We ran PET-OMat-S (machine-learned potential) on In2GaAsSb2 (space group P3m1) ([1-100] axis strained uniaxially by +2%) and found that its strain energy is 2.307 meV atom⁻¹ and its axial stress under uniaxial loading (tensile positive) is 1.153 GPa.

When TiRuIr2O8 (space group Pmmm) ((001)-plane biaxial strain: +2%) is calculated with DFT-PBE, the density of states within about 0.4 eV of the Fermi energy is 0.539 states/eV per atom, the strain energy is 15.68 meV atom⁻¹ and the average in-plane stress (tensile positive) is 11.24 GPa.

When cubic PbZrO3 (Pmmm initial structure) is calculated with SCAN, the energy relative to the Pm-3m phase is 0.00 meV atom⁻¹.

When LaBiIn2O6 (space group R32) is calculated with r2SCANh, the computed band gap is 3.0 eV.

When orthorhombic Li2NiO2 is calculated with rSCAN, the computed band gap is 1.1 eV.

When delafossite AgTaN2 (space group R-3m) (+1% equibiaxial strain in (11-20), other strain components zero) is calculated with DFT-r2SCAN, the computed lowest direct bandgap is 1.536 eV.

We ran r2SCAN+D3(BJ) on Nb3ReS4Se4 (space group P3m1) ((0001)-plane biaxial strain: +1%) and found that its lattice parameter along the a axis is 3.408 Å, its c is 24.63 Å, its theoretical density is 6.094 g/cm^3, its mean NN distance is 2.497 Å, its shortest center-to-vertex distance in the Se coordination polyhedron is 2.525 Å and its maximum first-shell bond length around selenium is 2.607 Å.

When AgInAsCl (space group P3m1) ((0001)-plane biaxial strain: -1%) is calculated with DFT-r2SCAN, the volume per atom is 28 A^3/atom.

We ran DFT-PBE on ordered Mg0.4Zn0.6S0.8Se0.2 (space group R3m) and found that its computed lowest direct bandgap is 1.761 eV.

When CoAgAl2 (space group P4/mmm) is calculated with DFT (LDA), the net spin moment is 0.1 μB per atom.

When ordered Sn1.5Ge1.5N4 (space group R3) is calculated with PET-OMat-S+D3(BJ) (machine-learned potential) (remark: without LO-TO splitting), the highest optical phonon frequency at Γ is 790 cm⁻¹.

When As (R-3m) is measured, the Young's modulus is 75.8 GPa. When sc As is calculated with MACE-MPA-0 (machine-learned potential), the G_VRH is 43.53 GPa, the polycrystalline Young's modulus (Hill) is 111.3 GPa, the elastic stiffness coefficient c11 is 217.2 GPa, the elastic stiffness coefficient c12 is 17.37 GPa and the elastic stiffness coefficient c44 is 23.03 GPa.

We ran DFT (LDA) on W3VS8 (space group P-6m2) (-2.25% equibiaxial strain in (0001), other strain components zero) (remark: doubtful: the run may have ended in a false, metastable or unconverged electronic or spin state) and found that its net spin moment is 0.0 μB per atom.

Experimentally, unstrained CrSi2 (P6422) has a volume of 12.02 Å³/atom (diffraction). We ran DFT-PBEsol on C40 CrSi2 (space group P6222) (+3% uniaxial strain along [0001]) and found that its volume per atom is 12 A^3/atom.

We ran DFT-PBE on PbGeSiN4 (space group Pm) (lattice parameters set to SnGeSiN4 values) and found that its computed lowest direct bandgap is 0.562 eV.

When HfZr4O10 (space group R-3m) is calculated with DFT-r2SCAN, the E_f is -3.7 eV atom⁻¹.

When Hf2WCrN2 (space group P4mm) is calculated with PET-OMat-S (machine-learned potential) (remark: without LO-TO splitting), the highest optical phonon frequency at Γ is 528 cm⁻¹.

We ran DFT-PBE on Sr2CuCl4I2 (space group I4/mmm) (under 3 GPa pressure) and found that its volume per atom is 30 A^3/atom.

When a sheet of MnFeP2S6 is calculated with DFT-r2SCAN (remark: doubtful), the E_vac − EF is 5.4 eV.

When ordered Mg0.5Zn0.5O (space group P3m1) ((0001)-plane biaxial strain: -1.5%) is calculated with DFT-PBEsol, the volume per atom is 12 A^3/atom.

We ran DFT-PBEsol on Hf2TiNbO8 (space group P1) and found that its volume per atom is 11 A^3/atom.

We ran SevenNet-0 (machine-learned potential) on SnWO5 (space group Amm2) and found that its volume per atom is 15 A^3/atom.

We ran GLLB-SC on Ba2TiSnO6 (space group Pmm2) and found that its computed lowest direct bandgap is 4.151 eV.

We ran DFT-PBEsol on VNbO4 (space group P-4m2) and found that its density of states within about 0.2 eV of the Fermi energy is 0.328 states/eV per atom, its spin polarization around the Fermi energy is 84.24 % and its maximum spin magnetic moment on a single atom is 1.700 μ_B.